DFT results

L12 Ni3Pt was studied in LAK, where its electronic DOS in a window of about ±0.2 eV centered on the Fermi energy equals 1.153 states/eV per atom, its DOS spin polarization near EF equals -75.83 % and its maximum spin magnetic moment on a single atom equals 0.992 μB.

LaTaCoAu (Amm2) (on the lattice of LaHfCoAu) was studied in PBEsol, where its electronic DOS in a window of about ±0.2 eV centered on the Fermi energy equals 1.049 states/eV per atom and its avg. Fermi velocity vF equals 2.699 10⁵ m/s.

B2 AuMg (Pm-3m) (+2.4% uniaxial strain along [001]) was studied in PBEsol, where its electronic DOS in a window of about ±0.2 eV centered on the Fermi energy equals 0.288 states/eV per atom and its avg. Fermi velocity vF equals 13.35 10⁵ m/s.

Within r2SCAN, MoSnTe6Ti (#8) is found to have an electronic DOS in a window of about ±0.2 eV centered on the Fermi energy of 0.485 states/eV per atom.

As2BaMn2 (#139) (at 20 GPa) was studied in PBEsol, where its electronic DOS in a window of about ±0.2 eV centered on the Fermi energy equals 0.633 states/eV per atom, its DOS spin polarization near EF equals -6.71 % and its maximum spin magnetic moment on a single atom equals 1.589 μB. Experiment gives As2BaMn2 (tetragonal ThCr2Si2-type, I4/mmm) at ambient pressure an ordered moment of 3.88 μB (for Mn, 10 K, neutron powder diffraction).

NaCl-type AsIn (+0.8% biaxial strain in the (111) plane) was studied in PBEsol+SOC, where its electronic DOS in a window of about ±0.2 eV centered on the Fermi energy equals 0.572 states/eV per atom and its avg. Fermi velocity vF equals 8.151 10⁵ m/s.

Within LDA (VWN), N2VW (#25) is found to have an electronic DOS in a window of about ±0.2 eV centered on the Fermi energy of 0.482 states/eV per atom and an avg. Fermi velocity vF of 3.956 10⁵ m/s.

Within PBE, C2CuO6Tl (#148) is found to have an electronic DOS in a window of about ±0.2 eV centered on the Fermi energy of 0.423 states/eV per atom and a DOS spin polarization near EF of -62.04 %.

Within PBEsol, Pt4GeSi3 (Pm) (+0.5% uniaxial strain along [010]) is found to have an electronic DOS in a window of about ±0.2 eV centered on the Fermi energy of 0.230 states/eV per atom, a strain energy per atom of 0.168 meV/atom and a uniaxial tensile stress (negative in compression) of 0.611 GPa.

Within PBEsol, PdPtSi2 (#31) (-3% biaxial strain in the (001) plane) is found to have an electronic DOS in a window of about ±0.2 eV centered on the Fermi energy of 0.309 states/eV per atom.

Ge2Ni6P (#189) (+2% biaxial strain in the (0001) plane, other dimensions held) was studied in PBEsol, where its electronic DOS in a window of about ±0.2 eV centered on the Fermi energy equals 0.236 states/eV per atom, its strain energy per atom equals 12.35 meV/atom and its half-trace of the in-plane stress tensor (compression negative) equals 8.246 GPa.

CGe7 (#156) (+1.6% biaxial strain in the (0001) plane) was studied in r2SCAN (remark: doubtful: the k-mesh, or the interpolation on it, may be too coarse), where its electronic DOS in a window of about ±0.2 eV centered on the Fermi energy equals 0.065 states/eV per atom.

CoPbH3 (Cmcm) (at 4 GPa) was studied in r2SCAN, where its electronic DOS in a window of about ±0.2 eV centered on the Fermi energy equals 0.401 states/eV per atom.

Ag2AuBi2 (#64) was studied in PBE, where its electronic DOS in a window of about ±0.2 eV centered on the Fermi energy equals 0.447 states/eV per atom.

CaF2-type CoSi2 (-3% biaxial strain in the (001) plane) was studied in vdW-DF, where its electronic DOS in a window of about ±0.2 eV centered on the Fermi energy equals 0.381 states/eV per atom, its avg. Fermi velocity vF equals 6.774 10⁵ m/s, its strain energy per atom equals 12.77 meV/atom and its half-trace of the in-plane stress tensor (compression negative) equals -5.066 GPa.

IrO6PdSr2 (#87) was studied in LDA, where its electronic DOS in a window of about ±0.2 eV centered on the Fermi energy equals 0.650 states/eV per atom, its DOS spin polarization near EF equals 9.78 % and its maximum spin magnetic moment on a single atom equals 0.687 μB.

CHfWZr (#187) was studied in r2SCAN, where its electronic DOS in a window of about ±0.2 eV centered on the Fermi energy equals 0.799 states/eV per atom.

AuNi2Pb (#225) (on the lattice of Ni2AuSn) was studied in PW91, where its electronic DOS in a window of about ±0.2 eV centered on the Fermi energy equals 0.535 states/eV per atom, its avg. Fermi velocity vF equals 6.471 10⁵ m/s and its maximum spin magnetic moment on a single atom equals 0.000 μB.

Within PBEsol+D3(BJ), beta′-AgMg (at 4 GPa) is found to have an electronic DOS in a window of about ±0.2 eV centered on the Fermi energy of 0.256 states/eV per atom and an avg. Fermi velocity vF of 13.50 10⁵ m/s.

Fe (#225) was studied in PBE (remark: doubtful), where its electronic DOS in a window of about ±0.2 eV centered on the Fermi energy equals 1.608 states/eV per atom, its avg. Fermi velocity vF equals 3.770 10⁵ m/s, its direction-averaged ωp equals 8.497 eV and its direction-averaged ρλ equals 3.102 10⁻¹⁶ Ω m². When Fe (Im-3m) is measured, the plasma energy is 4.1 eV.

S3Sb4Te3 (#71) (at 8 GPa) was studied in LDA, where its electronic DOS in a window of about ±0.2 eV centered on the Fermi energy equals 0.504 states/eV per atom.

Within r2SCAN, K4Cd2CS2 (P4/mmm) (at 2 GPa) is found to have an electronic DOS in a window of about ±0.2 eV centered on the Fermi energy of 0.440 states/eV per atom.

Mo2Ta2W (#69) (-0.8% uniaxial strain along [001]) was studied in PBEsol, where its electronic DOS in a window of about ±0.2 eV centered on the Fermi energy equals 0.547 states/eV per atom, its strain energy per atom equals 0.876 meV/atom and its uniaxial tensile stress (negative in compression) equals -2.162 GPa.

Within PBEsol, As2GaIn3N2 (#25) is found to have an electronic DOS in a window of about ±0.2 eV centered on the Fermi energy of 0.208 states/eV per atom.

AgAlNF (P3m1) was studied in TPSS, where its electronic DOS in a window of about ±0.2 eV centered on the Fermi energy equals 0.460 states/eV per atom and its avg. Fermi velocity vF equals 3.194 10⁵ m/s.

Within r2SCAN, Co3Ni (#10) (+1.5% uniaxial strain along [001]) is found to have an electronic DOS in a window of about ±0.2 eV centered on the Fermi energy of 0.777 states/eV per atom, a DOS spin polarization near EF of -66.24 % and a maximum spin magnetic moment on a single atom of 1.849 μB.

IrMn3 (#194) (+1.6% biaxial strain in the (11-20) plane, other dimensions held) was studied in PBEsol, where its electronic DOS in a window of about ±0.2 eV centered on the Fermi energy equals 1.115 states/eV per atom, its strain energy per atom equals 13.33 meV/atom and its half-trace of the in-plane stress tensor (compression negative) equals 11.54 GPa.

Within PBE, CoNi3Sn4 (#146) is found to have an electronic DOS in a window of about ±0.2 eV centered on the Fermi energy of 0.620 states/eV per atom.

Within PBE, MnP-type PdGe (Pnma) (+1.2% shear strain between [100] and [001]) is found to have an electronic DOS in a window of about ±0.2 eV centered on the Fermi energy of 0.260 states/eV per atom, a strain energy per atom of 0.577 meV/atom and a shear stress σs of 0.917 GPa.

FeCo2Pd2 (I4/mmm) was studied in PBEsol, where its electronic DOS in a window of about ±0.2 eV centered on the Fermi energy equals 0.879 states/eV per atom, its DOS spin polarization near EF equals -67.26 % and its maximum spin magnetic moment on a single atom equals 2.723 μB.

TiNbO4 (P-4m2) (at 3 GPa) was studied in optB88-vdW, where its electronic DOS in a window of about ±0.2 eV centered on the Fermi energy equals 0.715 states/eV per atom, its DOS spin polarization near EF equals 84.13 % and its maximum spin magnetic moment on a single atom equals 0.479 μB.

Within PBEsol, N3RuTiZr (#156) is found to have an electronic DOS in a window of about ±0.2 eV centered on the Fermi energy of 0.386 states/eV per atom.